Calculated properties

- YbCl2 in Pnnm: r²SCAN+rVV10 total magnetic moment per atom 0.00 μB/atom
- LiY2CBi in P4/mmm: r²SCAN heat of formation -0.63 eV per atom
- WNiOs2 intermetallic in Cmcm, element: Ni: r²SCAN, with a core hole average Ni 2p3/2 binding energy (core-hole method) 853.06 eV, maximum Ni 2p3/2 BE difference between sites 0.00 eV
- Li3IrPd2 intermetallic in P-6m2: r²SCAN average volume per atom 13.5 A^3/atom
- BiSI in Pmmn: HSE calculated band gap E_g 1.97 eV [experiment: BiSI (Pnma): optical gap 1.64 eV (optical absorption)]
- Rb3Sb2Cl9 in P-3m1: r²SCAN+rVV10, calibrated IS (121Sb) -9.57 mm/s
- TiGe2 in Cmcm, compare: mixture: GGA-PBE PBE-optimized volume 16.39 A^3/atom, ΔE_f (PBE) -0.411 eV per atom [experiment: TiGe2 (Fddd): volume 15.97 Å³/atom (diffraction)]
- sodium lanthanum tin selenide NaLaSnSe4 in Pmc21: HSE calculated band gap E_g 0.61 eV
- cesium molybdenum rhenium oxide Cs4Mo3Re2O18 in C2/c: r²SCAN heat of formation -2.14 eV per atom
- CaPb4Er4S11 in C2/m: GGA-PBEsol (remark: 4f moments left out) total magnetic moment per atom 0.00 μB/atom
- rocksalt ScN: r²SCAN+rVV10 total magnetic moment per atom 0.00 μB/atom
- K2PtCl6-type Rb2ZrCl6: r²SCAN+rVV10 highest zone-centre vibrational wavenumber excluding the longitudinal-optical (LO) shift 334 cm-1, dominant Raman peak position (120–400 cm⁻¹ window) 165 cm-1, Raman scattering efficiency of the strongest peak in the 120–400 cm⁻¹ range 299.6 10⁻⁹ per cm and steradian, combined scattering efficiency of all Raman peaks from 120 to 400 cm⁻¹ (longitudinal optical phonons omitted) 485.7 10⁻⁹ per cm and steradian, fraction of the full spectrum's integrated Raman intensity due to the strongest line from 120 to 400 cm⁻¹ 59 %
- strontium tin selenide Sr2SnSe4 in I-42d: r²SCAN+rVV10 total magnetic moment per atom 0.00 μB/atom
- InGe4SeBr2 in P-3m1: r²SCAN+rVV10 calculated band gap E_g 0.75 eV
- HfSiTe in P4/nmm: r²SCAN+rVV10 flat-surface solar absorptance 57 %, Q_LSP (−ε′/ε″) at 633 nm 0.00, optical reflectance for 633 nm light 36 %, luminous transmittance in daylight (10 nm film) 40 %, polarization contrast in reflectance at 633 nm 1 points
- Li2SnSiS4 in Cm: GGA-PBEsol density ρ 3.04 g/cm³
- mercury tin fluoride HgSnF6 in R-3: r²SCAN total magnetic moment per atom 0.00 μB/atom
- Li7BiO6 in R3: r²SCAN m_h* along the heaviest direction 8.01 m_0, splitting between the top two valence bands at the VBM 0.18 eV, minimum CB to CB+1 separation ΔE_min around the CBM 4.46 eV, minimum splitting between the top two valence bands near the VBM 0.00 eV, abs(E_c↑ − E_c↓) 0.00 eV, magnitude of the exchange splitting of the valence band edge 0.00 eV
- SrLuAu4 in P4/mmm: r²SCAN total magnetic moment per atom 0.00 μB/atom
- yttrium thorium silicide Y3Th2Si3 in P63/mcm: r²SCAN average volume per atom 26.0 A^3/atom
- Pa3Co4Ni2Ga5 intermetallic in Immm: PBEsol, harmonic PBEsol frequency of the lowest zone-center optical mode (imaginary given as negative) -19 cm-1, GGA-PBEsol frequency of the top Gamma-point phonon excluding the LO shift 256 cm-1, PBEsol frequency of the softest cell-doubling mode (negative values denote imaginary modes) -43 cm-1, largest imaginary phonon frequency from PBEsol (shown as negative, 0 if none) -43 cm-1, maximum lattice vibrational frequency at the PBEsol level 259 cm-1
- scandium chloride ScCl2 in Pm, spin-restricted: r²SCAN heat of formation -2.15 eV per atom
- TiIrSn intermetallic in F-43m: r²SCAN avg. imaginary dielectric constant from band-to-band transitions (800–2500 nm) 9.6, mean absorption cross section per unit volume of a small sphere in water at wavelengths from 700 to 1350 nm 2.9 μm² per μm³, mean absorption cross section per unit volume of a small sphere in water at wavelengths from 400 to 700 nm 13.1 μm² per μm³
- Hg2Pd3O8 in R-3m, temperature: 300: Boltzmann equation in PET-MAD, on a structure that the potential relaxed and DFT didn't κ_C/(κ_P + κ_C) at 300 K (phonon BTE, ML potential) 5 %, four-phonon scattering rate normalized to the total rate for heat-carrying phonons at 300 K (BTE with MLP force constants) 7 %, phonon mean free path at which the normalized cumulative κ_L reaches 0.5 (BTE with an MLFF, T = 300 K) 19.8 nm